Computed values

crystal & space group & system & measured & theory & remark & result \\
\hline
L12 Pt3Ga & - & - & Pt3Ga (P4/mbm): volume 14.76 Å³/atom (diffraction) & r2SCAN & - & V/N 14.9 Å³ per atom \\
Li3ClI2 & Imm2 & - & - & r2SCAN & - & lowest optical phonon frequency at Γ (imaginary shown as negative) 45.76 cm⁻¹; average electronic part of the relative permittivity 2.898; static refractive index n(0) averaged over directions 1.702 \\
Y6C3Se2S & C2/m & under 4.5 GPa & - & r2SCAN & - & V/N 19.1 Å³ per atom \\
Tl2SCl6 & Fm-3m & - & - & LAK & - & V/N 26.7 Å³ per atom \\
RhSn2 & I4/mcm & - & - & HISS & - & density of states N(E) averaged over approximately E_F ± 0.2 eV 0.272 states/eV per atom \\
beta-Si3N4 & - & sheared by +2.25% between the [0001] and [1-100] axes & - & PBEsol & - & strain-induced change in total energy 1.597 meV/atom; tangential stress 2.172 GPa \\
YLaInSn intermetallic & F-43m & - & - & PBEsol & - & E_f -0.61 eV/atom \\
copper arsenide Cu5As & Cmmm & at the lattice parameters of Fe5As & - & HSE06 & doubtful: it relaxed to a cell whose proportions differ from the given one's by over 8% & calculated energy band gap 0.00 eV \\
NiAsTe & Pmn21 & at the lattice parameters of NiAsSe & - & SevenNet-l3i5 (machine-learned potential) & without LO-TO splitting & highest Γ-point phonon frequency 307 cm⁻¹ \\
Pd5Cd intermetallic & P4/mmm & - & - & PET-OMat-S (machine-learned potential) & - & C44 74.60 GPa; ν_VRH 0.370; aggregate compressional wave velocity V_P 4.199 km/s; transverse acoustic velocity v_T in polycrystalline form 1.907 km/s; Debye characteristic temperature from elastic data 253.7 K \\
TaTiN & P31m & - & - & PBEsol & - & bulk modulus K 260 GPa \\
Fe2CoPt6Ni3 intermetallic & C2/m & - & - & SevenNet-0 (machine-learned potential) & - & bulk modulus K 206 GPa \\
bismuth niobium oxide BiNbO4 & Cmc21 & +2.25% [010] uniaxial strain, lateral dimensions fixed & - & PBEsol & - & strain-induced change in total energy 2.172 meV/atom; uniaxial stress (+ tensile, − compressive) 2.173 GPa \\
Mn6GaSn2Si3 & Cmmm & at 4 GPa & - & MACE-MPA-0 (machine-learned potential) & doubtful: it relaxed to a cell whose proportions differ from the given one's by over 8% & V/N 13.3 Å³ per atom \\
Lu2ZrIn intermetallic & P4/mmm & at the lattice parameters of Sc2ZrIn & - & r2SCAN & without LO-TO splitting & highest Γ-point phonon frequency 171 cm⁻¹ \\
hafnium germanide Hf2Ge & I4/mcm & -3% (001) biaxial strain & - & r²SCAN+SOC & - & density of states N(E) averaged over approximately E_F ± 0.2 eV 0.432 states/eV per atom; strain-induced change in total energy 35.66 meV/atom; avg. in-plane stress (+ = tension) -9.957 GPa \\
GeS & P3m1 & - & GeS (Pnma): band gap 1.8 eV (300 K) & HSE12s & - & calculated energy band gap 0.97 eV \\
yttrium hafnium nitride YHf2N3 & P-3m1 & uniaxial [0001] strain of -1% & - & LDA & - & density of states N(E) averaged over approximately E_F ± 0.2 eV 0.252 states/eV per atom \\
silver barium fluoride AgBaF3 & Pm-3m & - & - & PET-MAD-S 1.6 (machine-learned potential) & - & E_f -2.66 eV/atom \\
HgZn3SeTe3 & Amm2 & - & - & r²SCAN+D4+SOC & - & CBM effective mass 0.09 m0 \\
InAlGa2TeSe3 & Cm & +1.6% (100) biaxial strain & - & r²SCAN+D3(BJ) & - & strain-induced change in total energy 4.200 meV/atom; avg. in-plane stress (+ = tension) 1.489 GPa \\
scandium sulfide ScS & P-6m2 & - & ScS (Fm-3m): volume 17.23 Å³/atom (diffraction) & MS-B86bl & - & V/N 18.5 Å³ per atom \\
Ti3WN2 & Imm2 & - & - & revTPSS & doubtful: the average over energy may be far from the value at the Fermi level itself, and can even change the other way & density of states N(E) averaged over approximately E_F ± 0.2 eV 0.663 states/eV per atom \\
In2SbS & P4/mmm & - & - & PET-OMAD-S (machine-learned potential) & - & C44 20.86 GPa; ν_VRH 0.294; aggregate compressional wave velocity V_P 3.869 km/s; transverse acoustic velocity v_T in polycrystalline form 2.089 km/s; Debye characteristic temperature from elastic data 238.8 K \\